Simulation summary

Within DFT-LDA, Ta3AlC2 MAX phase is found to have a lattice parameter a of 3.064 Å, a lattice parameter c of 19.01 Å, a ρ_calc of 12.76 g/cc, a ⟨dNN⟩ of 2.280 Å, a min. Ta–1NN distance of 2.165 Å and a distance from tantalum to the furthest atom in its first coordination sphere of 2.197 Å. When Ta3AlC2 (P63/mmc) is measured, a = 3.09, c = 19.16 Å and the density is 12.2 g/cm³ (theoretical density from lattice parameters). zirconium mononitride (space group P63/mmc) (-1% (11-20) biaxial strain) was studied in DFT-LDA, where its atomic volume equals 11 Å³ per atom. Measurements on unstrained ZrN (Fm-3m) find a volume of 11.99 Å³/atom (diffraction). Within DFT (r2SCAN), Cd4SSe2Te (space group P3m1) is found to have an atomic volume of 30 Å³ per atom. WMoO6 (space group P21) was studied in DFT (r2SCAN), where its atomic volume equals 14 Å³ per atom. Sr3AsSb (space group Pm-3m) (1.5 GPa) was studied in BLYP, where its atomic volume equals 40 Å³ per atom. Within DFT-LDA, CaPbZr2O6 (space group Pmm2) is found to have a calculated band gap Eg of 3.2 eV. Within DFT-LDA, Hg3S2Te (space group C2) (P1 atomic arrangement with 13% mixed pairs) is found to have a formation energy from the elements of -0.2 eV per atom. BaCrNO5 (space group Cm) was studied in DFT (r2SCAN), where its maximum local spin moment equals 2.930 Bohr magnetons.